C6H8N2O4 [P21/c] | vdW-DF3-opt2 | volume 9.5 Å^3/atom [experiment: volume 10.07 Å³/atom (296 K, diffraction)]
Y6As5S [C2/m, No. 12], (001)-plane biaxial strain: +1% | r²SCAN | volume 24.4 Å^3/atom
Al6Cu2NiPt [P3m1, No. 156] | r²SCAN | volume 14.7 Å^3/atom
PtFe3 [Pm-3n, No. 223], parallel spin alignment | r²SCAN | volume 13.2 Å^3/atom [experiment: PtFe3 (Pm-3m): volume 14.49 Å³/atom (diffraction)]
Ag2CaLi2P2 [R-3m, No. 166] | GGA-PBEsol | volume 16.8 Å^3/atom
Au6PtAg [I4/mmm, No. 139] | EAM (force field) | volume 16.6 Å^3/atom
TaCoNiGa [F-43m] | LDA | volume 12.5 Å^3/atom
SnMnSr [P4/nmm, No. 129] | CHGNet 0.3.0 (machine-learned potential) | volume 28.3 Å^3/atom [experiment: volume 28.01 Å³/atom (diffraction)]
C4H8N2O4 [C2/m, No. 12], P = 2 GPa | r2SCAN+D3(BJ) | volume 8.4 Å^3/atom [experiment: C4H8N2O4 (C2/m) at ambient pressure: volume 9.35 Å³/atom (diffraction)]
C7H10N2O2 [P-1, No. 2] | r2SCAN+rVV10 | volume 8.1 Å^3/atom [experiment: volume 9.08 Å³/atom (diffraction)]
SnNi2Co [P4/mmm, No. 123] | GGA-PBEsol | volume 12.4 Å^3/atom
Al3Rh4Mg [Cmmm, No. 65], (001)-plane biaxial strain: +0.5% | PET-OMAD-S (machine-learned potential) | volume 13.5 Å^3/atom